DFT results

Q: What does r2SCAN+rVV10 give for Sr6RhPt [Amm2]?
A: The stiffness matrix element C44 is 14.5 GPa, the stiffness matrix element C55 is 8.8 GPa and the stiffness matrix element C66 is 15.2 GPa.

Task: estimate the r2SCAN+rVV10 result for C4H3BrN2 [P21/c].
Answer: formation energy relative to the convex hull 359 meV/atom, energy of cohesion 4.81 eV/atom and ρ 2.21 g/cc

Q: What does r2SCAN give for LaSc5Ag4 [P4/mmm]?
A: The intensity reflection coefficient at 450 nm is 45 %, the intensity reflection coefficient at 550 nm is 52 %, the intensity reflection coefficient at 633 nm is 57 % and the intensity reflection coefficient at 650 nm is 57 %.

Q: What does r2SCAN give for TbRu4P12 [Im-3]?
A: The average net Bader charge per Tb atom is 1.82 e, the average net Bader charge per Ru atom is 0.05 e and the average net Bader charge per P atom is -0.17 e.

Q: What does HSE06 give for PaNCl [Pmmn]?
A: The calculated minimum vertical gap between the valence and conduction bands is 1.51 eV.

Q: What does r2SCAN+rVV10 give for zirconium ditelluride (ZrTe2) [P63mc]?
A: The formation energy is -1.05 eV/atom.
Measurements on ZrTe2 (P-3m1) find a formation enthalpy of -294.1 kJ/mol, or -1.016 eV/atom (powder, 298.15 K, fluorine combustion calorimetry).

Q: What does r2SCAN give for NiCo3Cr8S16 [R3m]?
A: The electron effective mass in the ab plane is 5.9 m_0.

Task: estimate the r2SCAN result for Pt [Fm-3m] (remark: metallic, and in good metals electrons carry most of the heat).
Answer: electronic heat conductivity λe at room temperature by the Wiedemann–Franz–Lorenz law 79 W/m·K, ratio of bulk modulus to shear modulus 5.43, vl 4.00 km s⁻¹, S-wave velocity VS 1.54 km s⁻¹, Debye velocity 1.74 km s⁻¹, Debye temperature TD 209 K and minimum lattice thermal conductivity 0.64 W/m·K
In experiments on Pt (Fm-3m), the longitudinal speed of sound is 3.96 km/s (298 K), the transverse speed of sound is 1730 m/s, or 1.73 km/s (293 K), the mean speed of sound is 1.933 km/s (Debye average of CRC Handbook measured speeds) and the Debye temperature is 225 K.